First-principles data

At the r2SCAN+rVV10 level, MoO₆U (P1̄, No. 2) shows a density of 6.20 g cm⁻³.

At the r2SCAN+rVV10 level, Li₂O₅Os (R32, No. 155) shows a density of 4.26 g cm⁻³, an energy relative to competing phases of 71 meV atom⁻¹ and a cohesive energy per atom of 4.71 eV/atom.

At the r2SCAN hyperfine tensor level, the neutral VV center in 3C-SiC with a back Sn atom under (−2, +0.2, −2)% strain shows a ¹³C anisotropic hyperfine parameter b (C1 site) of 19.5 MHz.

According to our DFT code (PBEsol), Si: silicon with 2 P added and 3 Si removed, structure d3fcc7 has a relative energy (starting structure = 0) of -0.62 eV.

At the r2SCAN meta-GGA level, the (110) surface of AcBeSi (I41md) shows a surface energy σ of 1.10 J m⁻².

According to r2SCAN meta-GGA, F₃PbRb (R3c, No. 161) (anion: F) has a reaction energy for hydrolysis to HF of 0.89 eV per H₂O.

At the r2SCAN meta-GGA level, the (001) surface of SrPr3Ni4 (P21/m) (no spin) shows a surface energy σ of 0.42 J m⁻².

At the r2SCAN+rVV10 level, a (100)-oriented Cu₃Se₂TaTe₂ surface (Cmm2, No. 35) shows a VBM depth below vacuum (semi-local functional) of 4.53 eV and a semi-local DFT electron affinity (EA) of 3.26 eV.

According to r2SCAN meta-GGA, GdNiBC (P4/nmm) (remark: the magnetic order is undecided) has a net magnetization of 1.76 μ_B/atom.

According to the study of adsorption in HSE06 (starting from r2SCAN+rVV10's structures), a (110)-oriented AgAl₅S₈ surface (F4̄3m, No. 216) has a HSE06 adsorption energy of CO of -0.70 eV.

At the DFT (PBEsol) level, the La/1-layer MgS/GaP(110) stack shows a log₁₀(midgap DOS) of 13.96 per eV and cm² and a pinning factor S of 0.37.

At the r2SCAN+rVV10 level, PbTi2SnO6 (P-1) shows a formation enthalpy of -2.58 eV/atom.

At the vdW-DF3-opt2 level, FNTh (R3̄m, No. 166) shows a net magnetization of 0.00 μ_B/atom.

At the r2SCAN+rVV10 level, ZrVSe (I4/mmm) shows a net magnetization of 0.00 μ_B/atom.

Experimentally, Cu3KS2 (C2/m) has a band gap of 1.46 eV (powder, UV-vis absorption). At the HSE06 hybrid DFT level, Cu₃KS₂ (C2/m, No. 12) shows a calculated direct gap Eg^dir of 1.62 eV.

At the r2SCAN+rVV10 level, Br₂Te₂Zn₃ (P4̄m2, No. 115) shows a density of 5.11 g cm⁻³ and a cohesive energy per atom of 2.56 eV/atom.

According to r2SCAN+rVV10, a (111)-oriented cubic antiperovskite AlLa₃N surface has a surface energy σ of 1.24 J m⁻².

At the r2SCAN+rVV10 level, Ba₂InN (Cmcm, No. 63) shows a calculated Eg of 0.00 eV.

According to RPBE, a (111)-oriented NiP₂Pr surface (I4̄m2, No. 119) has an E_ads(C) from RPBE of 2.24 eV, an E_ads of CH₃ (RPBE) of 0.33 eV and a ΔE(*C) − ΔE(*CH₃) (GGA-RPBE) of 1.91 eV.

According to r2SCAN meta-GGA, hydrogen in an interstitial position in La₇Pd₃ (P6₃mc, No. 186) has a binding energy of an extra hydrogen atom to the host lattice of 0.85 eV, a ΔV on adding one H atom of 6.1 Å³ and a Δμ_tot of the cell upon incorporation of a single H atom of 0.00 Bohr magnetons.

According to VASP (PBEsol), Ga-doped Si (10^16 cm⁻³) grown at 1200 °C has a log₁₀(p/cm⁻³) of 16.25.

According to r2SCAN+rVV10, BI₇Pb₂ (P1, No. 1) has a net magnetization of 0.00 μ_B/atom.

According to r2SCAN meta-GGA, ordered Mg₀.₅Zn₀.₅ (Pm3̄m, No. 221) has a volume per atom of 17.4 Å^3/atom.

According to r2SCAN+rVV10, AgBa₂Pd (Fm3̄m, No. 225) has a density of 6.74 g cm⁻³, an energy relative to competing phases of 36 meV atom⁻¹, a cohesive energy per atom of 3.38 eV/atom and a density of states at the Fermi energy of 0.48 per eV per atom.